Simulation summary

- Ta2O5 (Cmmm), -1% biaxial strain in the (001) plane: r²SCAN average volume per atom 13.5 A^3/atom; vs observed: unstrained Ta2O5 (Pmmm): volume 12.73 Å³/atom (diffraction)
- CdK₂S₄Sn (C2): r²SCAN+D3(BJ) average volume per atom 27.7 A^3/atom
- NbPd2Al (P4/mmm): MS-B86bl average volume per atom 15.0 A^3/atom
- AlGa₃In₂Sb₆ (P1): SOGGA11 average volume per atom 31.1 A^3/atom
- AlCl₄Cu (C2): PBEsol+D3(BJ)-ATM average volume per atom 22.2 A^3/atom; vs observed: AlCl4Cu (Pna21): volume 25.06 Å³/atom (293 K, diffraction)
- AsGaS₄ (I-4): rev-vdW-DF2 average volume per atom 23.4 A^3/atom
- Hg5AuCu2 (I4/mmm): r²SCAN average volume per atom 18.9 A^3/atom
- CaF₆W (Fm-3m): GGA-PBEsol average volume per atom 18.5 A^3/atom